DFT results

Crystal  Space group  Case  Theory  Computed energy band gap [eV]  lab value
BaMgF<sub>4</sub> (barium magnesium tetrafluoride)  Cmcm, No. 63  +3% uniaxial strain along [010]  SCAN0  10.22  unstrained BaMgF4 (Cmc21): optical gap 9.5 eV (absorption onset from transmission and excitation spectra)
Mg<sub>2</sub>SbAs<sub>3</sub>  Cmc2<sub>1</sub>, No. 36  at 1 GPa  DFT (PBEsol)  0.45  -
RbGeCl3  Pmn21  -  M05  5.23  RbGeCl3 (P21/m): optical gap 3.9 eV (powder, UV-visible absorption edge)
C<sub>12</sub>H<sub>6</sub>N<sub>2</sub>O<sub>2</sub>S<sub>2</sub>  P2<sub>1</sub>/c, No. 14  -  evGW0@r²SCAN  2.70  -
Li<sub>7</sub>Mg<sub>5</sub>Ni<sub>4</sub>Ag<sub>2</sub>  Cm, No. 8  +1% biaxial strain in the (001) plane, other dimensions held  HSE06 hybrid DFT  0.00  -
InSb<sub>3</sub>S<sub>3</sub>Te<sub>3</sub>  Pm, No. 6  -  HSE06+D3(BJ)  0.49  -
V<sub>2</sub>CoIrSi<sub>2</sub>  P-4m2, No. 115  -  PBE0  1.81  -
Ta<sub>4</sub>SnC<sub>2</sub>As  P-6m2, No. 187  -  r²SCAN-L  0.00  -
Sc3As2S  P-3m1  -  HSE06 hybrid DFT  0.00  -
Si<sub>4</sub>AsN<sub>3</sub>O<sub>2</sub>  P1, No. 1  P1 order with 46% unlike pairs  evGW@r²SCAN  5.42  -
C<sub>6</sub>H<sub>11</sub>NSe<sub>5</sub>  P1, No. 1  -  PBE0  3.09  -
VAlO3  P63/mmc  spins up-down-up-down  r2SCAN meta-GGA  0.62  -
Sr<sub>2</sub>Pd<sub>4</sub>ZnGe<sub>3</sub>  P-4m2, No. 115  on the lattice of Sr2Pd4ZnSi3  WC  0.00  -
Hf<sub>4</sub>N<sub>3</sub>  C2/m, No. 12  -  DFT-LDA  0.00  -
Fe<sub>6</sub>Al<sub>2</sub>O  Fm-3m, No. 225  spins 120° order  HSE06 hybrid DFT  0.00  -
K<sub>2</sub>CdSnCl<sub>6</sub>  R3, No. 146  on the lattice of K2CdSnBr6  GW (G0W0@r²SCAN)  4.44  -